DFT (PBEsol) predicts that ScAl4P5 in I-4 has a volume of 21.4 A^3/atom. DFT (r2SCAN) predicts that InLaCa2N in P4/mmm has a c-axis resistivity–mean free path product of 15.13 10⁻¹⁶ Ω m². r2SCAN+rVV10 gives Zn2Pb3Te5 in I-4m2 a calculated min. direct gap of 0.789 eV. PET-OMat-S (machine-learned potential) predicts that NiAgScMg in F-43m has a lowest zone-centre optic mode frequency (negative when imaginary) of 84.26 1/cm. DFT (PBEsol) predicts that Ga2Cu2Se3Te in C2 has a volume of 22.7 A^3/atom. DFT (r2SCAN) gives Heusler FeCo2Si a volume of 11.0 A^3/atom. DFT (PBEsol) gives SnSiO4 in C2221 a bulk modulus of 10 GPa. SevenNet-0 (machine-learned potential) gives Cs3Br2I in P-3m1 an E_f of -1.83 eV atom⁻¹. DFT (r2SCAN) gives RuV in P4/nmm an a-axis lattice constant of 2.940 Å, a c of 6.212 Å, a ρ of 9.402 g/cm3 and an average distance from each atom to its closest neighbor of 2.482 Å. PET-OMAD-S (machine-learned potential) gives SrLiNaBr4 in Cm (at 3 GPa) a lowest zone-centre optic mode frequency (negative when imaginary) of 41.86 1/cm. TPSSh predicts that ordered GaP0.5As0.5 in C2/m has a calculated energy band gap of 1.02 eV. Experiment gives GaP0.5As0.5 (alloy, F-43m) a band gap of 2.0 eV (300 K). r2SCANh+SOC predicts that RbNaZn2P2 in P-3m1 has a calculated min. direct gap of 1.777 eV. optB88-vdW predicts that Al4PAsSb2 in R3m has a calculated energy band gap of 0.53 eV. PET-MAD-S 1.6 (machine-learned potential) predicts that HgCd3STe3 in P3m1 (-1.5% uniaxial strain along [11-20]) (remark: without LO-TO splitting) has an ω_max(Γ) of 262 1/cm. hybrid DFT (HSE06) predicts that AlGa2N3 in I-4m2 (-2.25% biaxial strain in the (110) plane) has a calculated energy band gap of 3.85 eV. Experiment gives AlGa2N3 (alloy, P63mc) a band gap of 4.09 eV (film, photoluminescence peak). rSCAN gives HgMn2MgTe4 in Pm (remark: not the ground state) a largest single-site spin moment (m_max) of 4.435 Bohr magnetons. DFT (PBEsol) predicts that LaTaNi2Ge2 in P-3m1 has a ρλ perpendicular to the c-axis of 13.05 10⁻¹⁶ Ω m², a c-axis resistivity–mean free path product of 18.86 10⁻¹⁶ Ω m², a VRH Poisson's ratio of 0.288, a polycrystalline P-wave velocity of 4.810 km s⁻¹, a S-wave velocity of the polycrystalline material of 2.624 km s⁻¹ and a θD^el of 337.5 K. DFT (r2SCAN) predicts that Zn2CdMg3S6 in P3m1 has a calculated energy band gap of 2.41 eV. SevenNet-0 (machine-learned potential) predicts that InLu5 in P4/mmm has an E_f of -0.16 eV atom⁻¹. PBEsol+D3 gives Sn2Cd2Sr in I4/mmm (on the lattice of SrCd2Ge2) a N(E) within ~0.2 eV of EF of 0.395 states/eV per atom. PBEsol+U gives ZnCdSSe in P-6m2 a volume of 19.0 A^3/atom. RS-DDH predicts that chalcopyrite MgSiAs2 has a calculated min. direct gap of 1.816 eV. In the lab, MgSiAs2 (I-42d) shows an optical gap of 1.83 eV (at an unstated temperature). hybrid DFT (HSE06) gives Ni2LaMgAs2 in P-3m1 a bulk modulus of 110 GPa. DFT (r2SCAN) predicts that WCrSi4 in F222 has a ρ of 7.660 g/cm3, an average distance from each atom to its closest neighbor of 2.514 Å, a mean separation ⟨d⟩ between chromium and its 10 closest neighbors of 2.562 Å and a mean separation ⟨d⟩ between tungsten and its 10 closest neighbors of 2.568 Å. DFT (r2SCAN) predicts that PtRh2Cu in I4/mmm has a volume of 13.6 A^3/atom. BLYP gives Cd2Cs3Cl7 in I4/mmm (remark: doubtful: it includes the strain energy of another functional's geometry) an E_f of -1.60 eV atom⁻¹. DFT (r2SCAN) gives NbTaCN in Pmma an electron-phonon mass enhancement parameter λ of 0.633 and a 300 K electron mean free path of 4.436 nm. DFT (r2SCAN) predicts that CuGaTe2 in P-4m2 has a volume of 27.3 A^3/atom. vdW-DF-cx predicts that δ-HfN has a N(E) within ~0.4 eV of EF of 0.291 states/eV per atom and a highest Γ-point phonon frequency of the simulation cell of 512.7 1/cm. DFT (PBEsol) predicts that Ba2CaB2Se4O2 in P-1 has a calculated min. direct gap of 2.599 eV. PBEsol+SOC gives Al3RhIr2 in Cmmm (+2% biaxial strain in the (001) plane, other dimensions held) a N(E) within ~0.2 eV of EF of 0.382 states/eV per atom. vdW-DF3-opt2 predicts that modified-fluorite RuO2 has a calculated energy band gap of 0.00 eV. Experiment gives RuO2 (phase not stated) a band gap of 0 eV (metallic, no gap).